DFT results

GGA-PBEsol predicts that Cs2LiBiI6 in #225 has a V/N of 42.0 Å^3/atom.

mBEEF gives FePbTeO6 in #163 a highest spin magnetic moment among all atomic sites of 1.702 μ_B.

HSE predicts that TaPd6Bi in P4/mmm has a minimum optical phonon frequency ω_min at the Γ point (imaginary modes negative) of 57.28 1/cm.

r²SCAN predicts that Al4InGaN2 in #187 has a compression modulus of 94 GPa.

RPA@r2SCAN predicts that B2 lanthanum antimonide has a ΔH_f of -1.04 eV per atom. As measured, LaSb (Fm-3m) has a formation enthalpy of -261.1 kJ/mol (300 K, direct-reaction isoperibol calorimetry).

GGA-PBEsol predicts that CrZn3 in I4/mmm (spins alternating (100) planes) has a theoretical density of 7.574 g/cc and an average nearest-neighbor distance ⟨d_NN⟩ of 2.624 angstrom.

PET-OMAD-S (machine-learned potential) predicts that B4P2BiSb in #156 has a C44 of 67.32 GPa, a ν_H of 0.221, an aggregate compressional wave velocity V_P of 6.217 km s⁻¹, a S-wave velocity of the polycrystalline material of 3.720 km s⁻¹ and a Debye temperature derived from elastic moduli of 496.0 K.

PBEsol+DMFT gives FeNi2Te4 in #12 (biaxially strained by +0.5% in the (100) plane) a max. long-lived d moment (PM state) of 0.583 μ_B, a highest instantaneous on-site magnetic moment of the d electrons of 1.762 μ_B and a quasiparticle mass enhancement factor m*/m_b of 1.445.